DFT results

When AgAuCdO$_2$ (silver gold cadmium oxide) (space group C2/c) is calculated with SevenNet-0 (machine-learned potential), the lowest optical phonon at the zone centre (negative if imaginary) is 32.09 cm⁻¹.
We ran HSE06 hybrid DFT on La$_6$IrO$_{12}$ (lanthanum iridium oxide) (space group R$\bar{3}$) and found that its magnetic moment is 0.1 μB/atom.
When MgRh$_4$CoGa$_2$ intermetallic (space group P4/mmm) (+3.6% shear deformation between [001] and [110]) is calculated with DFT-LDA, the density of states within about 0.2 eV of the Fermi level is 0.807 states/eV per atom, the spin polarisation near the Fermi level is -53.89 %, the largest spin moment on one atom is 1.923 μB, the energy relative to the unstrained cell is 6.390 meV/atom and the shear stress is 4.373 GPa.
We ran r2SCAN+D3(BJ) on ordered Mo$_{0.25}$W$_{0.75}$Te$_2$ (space group P$\bar{1}$) and found that its volume is 26 Å³/atom.
When argyrodite ClLi$_6$PSe$_5$ is calculated with sX-LDA, the calculated band gap is 1.8 eV.
When TiRhCuSn intermetallic (space group F$\bar{4}$3m) is calculated with r2SCAN meta-GGA, the formation energy is -0.5 eV/atom.
When MgCd4STe4 (space group I-4m2) (on the lattice of MgHg4STe4) is calculated with SevenNet-l3i5 (machine-learned potential), the elastic constant C44 is 17.07 GPa, the Poisson's ratio (Hill average) is 0.335, the longitudinal speed of sound in a polycrystal is 3.207 km/s, the transverse speed of sound in a polycrystal is 1.598 km/s and the elastic Debye temperature is 164.1 K.
We ran DFT (PBEsol) on MgZn$_2$O$_3$ (magnesium zinc oxide) (space group P3m1) (uniaxial [11$\bar{2}$0] strain of +1.2%) and found that its lowest optical phonon at the zone centre (negative if imaginary) is 54.81 cm⁻¹.
When Cl$_5$La$_2$Na$_2$Sb (space group I4/mmm) (at a pressure of 2 GPa) is calculated with revPBE0, the calculated smallest direct gap is 0.847 eV.
When vacancy-ordered double perovskite Br$_6$PdRb$_2$ (space group Fm$\bar{3}$m) is calculated with PET-OMat-S+D3(BJ) (machine-learned potential), the bulk modulus is 17 GPa.
When FeCo$_2$Sn intermetallic (space group P4/mmm) ((001)-plane biaxial strain: +0.8%) is calculated with MACE-MPA-0 (machine-learned potential), the volume is 13 Å³/atom.
When Li2Si3O7 (space group Pbcm) is calculated with DFT (PBEsol) (remark: doubtful), the hole mass (harmonic mean over directions) is 4.491 m_e.
When Hf$_2$TiRu intermetallic (space group P4/mmm) is calculated with TPSS, the calculated band gap is 0.0 eV.
When V$_2$CrMn intermetallic (space group P4/mmm) is calculated with r2SCAN meta-GGA, the bulk modulus is 249 GPa.
We ran PET-OMAD-S+D3(BJ) (machine-learned potential) on In8AlGaP6Sb4 (space group C2, no. 5) (shear strain of +1.5% between the [100] and [010] directions) and found that its energy relative to the unstrained cell is 0.649 meV/atom and its shear stress is 0.492 GPa.
When VSTe (space group I212121) is calculated with SCAN+rVV10, the formation energy is -0.4 eV/atom.
We ran DFT (PBEsol) on ferberite (FeO$_4$W) (space group P2/c) and found that its density of states within about 0.4 eV of the Fermi level is 0.485 states/eV per atom, its spin polarisation near the Fermi level is -99.66 % and its largest spin moment on one atom is 3.542 μB. Experiment gives it an ordered moment of 4.75 μB (for Fe, 30 K, neutron powder diffraction).
We ran r2SCAN+SOC on VRuPd$_2$ intermetallic (space group P4/mmm) and found that its calculated band gap is 0.0 eV.
We ran MACE-MPA-0 (machine-learned potential) on RhCoZnAl intermetallic (space group F$\bar{4}$3m) and found that its lowest optical phonon at the zone centre (negative if imaginary) is 193.2 cm⁻¹.
We ran DFT (PBEsol) on BiTaO$_4$ (bismuth tantalum oxide) (space group Cmc2$_1$) and found that its shear modulus (Hill average) is 60.34 GPa, its Young's modulus (Hill average) is 144.9 GPa, its Poisson's ratio (Hill average) is 0.201, its longitudinal speed of sound in a polycrystal is 4.204 km/s and its transverse speed of sound in a polycrystal is 2.573 km/s.
We ran rev-vdW-DF2 on TaW$_3$Se$_8$ (tantalum tungsten selenide) (space group Pmm2) ((010)-plane biaxial strain: +0.8%) and found that its density of states within about 0.4 eV of the Fermi level is 0.312 states/eV per atom, its energy relative to the unstrained cell is 1.706 meV/atom and its mean in-plane stress, positive in tension is 1.679 GPa.
We ran HSE06 hybrid DFT on Pt$_3$Zn$_4$ intermetallic (space group R$\bar{3}$m) (remark: without LO-TO splitting) and found that its highest zone-center phonon is 214 cm-1.
We ran r2SCAN+D4 on C$_{22}$H$_{18}$B$_2$ (space group P2$_1$/c) (at a pressure of 4 GPa) and found that its hole mass (harmonic mean over directions) is 2.259 m_e.
When TiPtCo$_2$Si$_4$ (titanium platinum cobalt silicide) (space group Pm) is calculated with r2SCAN meta-GGA, the calculated band gap is 0.0 eV.
We ran HSE06 hybrid DFT on a sheet of Sn4Se3Te (+2.25% biaxial strain in its plane) and found that its mean distance to the nearest neighbour is 2.730 Å, its height between the outermost atoms is 2.921 Å, its shortest distance from Te to its first shell of neighbours is 2.899 Å and its longest distance from Te to its first shell of neighbours is 3.533 Å.
We ran PET-OMAD-S (machine-learned potential) on AlIn$_3$P$_2$Sb$_2$ (space group P3m1) ((10$\bar{1}$0)-plane biaxial strain: -0.5%) and found that its energy relative to the unstrained cell is 0.434 meV/atom and its mean in-plane stress, positive in tension is -0.475 GPa.
We ran DFT-LDA on GeO$_6$PbSe (space group P312) (+1.5% strain along the [0001] axis, no transverse cell relaxation) and found that its energy relative to the unstrained cell is 1.039 meV/atom and its uniaxial stress, positive in tension is 2.235 GPa.
When NpRh2Ge2 (space group I4/mmm) (+4.5% uniaxial strain along [001], other dimensions held) is calculated with DFT-LDA, the calculated band gap is 0.0 eV.
When TiNbAlC (titanium niobium aluminum carbide) (space group P$\bar{3}$m1) (ordered P$\bar{3}$m1 structure with 17% unlike-atom pairs) is calculated with SevenNet-0 (machine-learned potential), the volume is 14 Å³/atom.
We ran PET-OMAD-S (machine-learned potential) on Hg$_4$SrAs$_2$ (mercury strontium arsenide) (space group R$\bar{3}$m) (-2.4% strain along the [11$\bar{2}$0] axis, no transverse cell relaxation) and found that its energy relative to the unstrained cell is 2.342 meV/atom and its uniaxial stress, positive in tension is -1.380 GPa.
When Nb$_3$TiO$_8$ (niobium titanium oxide) (space group Pmmm) is calculated with MACE-MPA-0 (machine-learned potential), the lowest optical phonon at the zone centre (negative if imaginary) is -89.30 cm⁻¹.
When Mo$_2$NiPt intermetallic (space group Pmm2) is calculated with TM, the calculated band gap is 0.0 eV.